First-principles data

* chalcopyrite MgSiAs2 in I-42d, substitutional Cd impurity at the Mg site, 1 in 10: HSE06 hybrid DFT calculated widest gap near the Fermi level 1.813 eV, calculated gap between filled and empty levels 1.813 eV; vs measured: undoped MgSiAs2 (I-42d): optical gap = 1.83 eV (at an unstated temperature)
* LaTaO4 in Cmc21, Gd substituting for La, 1 in 4: DFT (PBEsol) calculated widest gap near the Fermi level 3.289 eV, calculated gap between filled and empty levels 3.289 eV
* HgZn2S3 in R3m, substitutional Mg impurity at the Zn site (site 1 of 2), 1 in 8: HSE06 hybrid DFT calculated widest gap near the Fermi level 1.831 eV, calculated gap between filled and empty levels 1.831 eV
* ordered In0.25Ga0.25Al0.5N in Pm, neutral missing N atom (site 1 of 8), 32-atom cell: HSE06 hybrid DFT (remark: doubtful: the moment doesn't fit the electron count, so bands are partly filled on this k-mesh) calculated widest gap near the Fermi level 2.551 eV, calculated gap between filled and empty levels 0.000 eV, net spin moment of the cell 0.750 μB, largest spin moment on one atom 0.039 μB